Formula  Symmetry  System  Functional  Remark  Result  lab value
cubic perovskite barium zirconium oxide  -  +2% biaxial strain parallel to (111), zero out-of-plane strain  HSE06@PBE  -  calculated bandgap 4.76 eV  unstrained BaZrO3 (cubic perovskite, Pm-3m): band gap 5.3 eV
CsRbMgSe$_{2}$  P-4m2  -  DFT (LDA)  -  lowest q = 0 optical phonon frequency ν$_{opt}$ (minus sign if imaginary) 51.58 cm^-1  -
CsAuCuBr$_{3}$  Ama2  fixed CsAuCuI$_{3}$ cell  HSE06+D3(BJ)  -  calculated bandgap 2.23 eV  -
hafnium zirconate  P-4m2  -  PW91  -  calculated bandgap 4.29 eV  -
nickel monosilicide  Cmmm  -  SevenNet-l3i5 (machine-learned potential)  doubtful: it relaxed to a cell whose proportions differ from the given one's by over 8%  V/N 11.3 Å^3/atom  NiSi (Pnma): volume 12.10 Å³/atom (diffraction)
In$_{2}$O$_{2}$Te  I4/mmm  -  DFT (PBEsol)  -  DOS near E$_{F}$ (about ±0.2 eV) 0.212 states/eV per atom  -
Na$_{4}$AgCl$_{5}$  Immm  -  PW91  -  V/N 22.7 Å^3/atom  -
Al$_{2}$AsPO$_{8}$  P222  -0.8% (100) biaxial strain  SevenNet-0+D3(BJ) (machine-learned potential)  -  E$_{strain}$ 0.610 meV per atom; mean in-plane stress σ$_{∥}$ (positive = tensile) -0.863 GPa  -
GaBPSb  P3m1  -  HSE06@PBE  -  calculated bandgap 1.25 eV  -
Ba2ZrTiO6  P4/mmm  at 16 GPa  DFT (PBE)  -  lattice constant a 5.662 Å; c lattice constant 4.036 Å; mass per unit volume 6.542 g/cm^3; average nearest-neighbour interatomic distance 2.140 Å; shortest Ti–neighbor distance in the first coordination shell 1.938 Å; maximum distance from Ti to its first-shell neighbors 2.018 Å  -
CaSnO$_{2}$Se  Amm2  P = 10 GPa  PET-OMat-S+D3(BJ) (machine-learned potential)  -  V/N 16.1 Å^3/atom  -
CaHfAu10  P6/mmm  -  DFT (PBEsol)  -  heat of formation -0.16 eV/atom  -
hexagonal diamond elemental tin  -  -  PET-OMAD-S (machine-learned potential)  -  V/N 34.8 Å^3/atom  Sn (I41/amd): volume 27.06 Å³/atom (298 K, diffraction)
PTaSi$_{2}$  R3m  P = 8 GPa  DFT (PBE)  -  calculated bandgap 0.00 eV  -
CrNbS$_{2}$Se$_{2}$  P2/m  uniaxial strain ε = +2.4% along [010]  rev-vdW-DF2  -  V/N 19.8 Å^3/atom  -
LaNi$_{2}$Si$_{3}$  P6/mmm  -  DFT (PBEsol)  -  DOS near E$_{F}$ (about ±0.2 eV) 0.467 states/eV per atom  -